When CdZnBr4 in P2/m is calculated with DFT (LDA) (remark: doubtful), the orientationally averaged effective hole mass (harmonic average) is 1.169 m_0.
When TaWAl in #187 is calculated with DFT-PBEsol, the heat of formation is 0.22 eV atom⁻¹.
We ran hybrid DFT (HSE06) on ordered Sn0.25Ge0.75S in #12 (using the SnGe3Se4 cell parameters) and found that its theoretical band-gap energy is 0.40 eV. Experimentally, Sn0.25Ge0.75S (Pnma) has a band gap of 1.4 eV (nanostructure, diffuse reflectance).
When Cd5SSe2Te2 in #160 (ε_biax = -4.5% in the (0001) plane) is calculated with PET-OMat-S (machine-learned potential), the E_strained − E_unstrained is 30.28 meV/atom and the average in-plane stress (tensile positive) is -3.535 GPa.
We ran DFT-PBEsol on YSc2InN4 in #139 and found that its lowest ω_opt(Γ) (< 0 if imaginary) is 107.3 cm⁻¹.
We ran MACE-MPA-0+D3(BJ) (machine-learned potential) on MgLu2O4 in I4/mmm (at 1.5 GPa) (remark: without LO-TO splitting) and found that its highest phonon wavenumber at q = 0 (without LO–TO splitting) is 937 cm⁻¹.
We ran DFT-PBE on ordered Ge0.5Si0.5O2 in #82 (uniaxially strained by -3% along [100]) and found that its conduction-band effective mass is 0.55 m_0.
When PtGe2Te3 in #71 is calculated with DFT-PBEsol, the volume is 23.4 A^3/atom.
We ran GW (G0W0@PBE) on AuAlF4 in Cmmm and found that its theoretical band-gap energy is 2.81 eV.
We ran SevenNet-l3i5 (machine-learned potential) on FeNi3Si4 in #146 and found that its volume is 11.3 A^3/atom.
When half-Heusler LuPtSb in F-43m is calculated with PW91 (remark: without LO-TO splitting), the highest phonon wavenumber at q = 0 (without LO–TO splitting) is 139 cm⁻¹.
When LuCu2Li in #225 is calculated with DFT-PBEsol, the crystallographic density Dx is 7.974 g/cm3, the nearest-neighbor distance averaged over all atoms is 2.754 angstrom, the lattice constant a is 6.361 angstrom and the average of the 8 shortest interatomic distances from the Li site is 2.754 angstrom.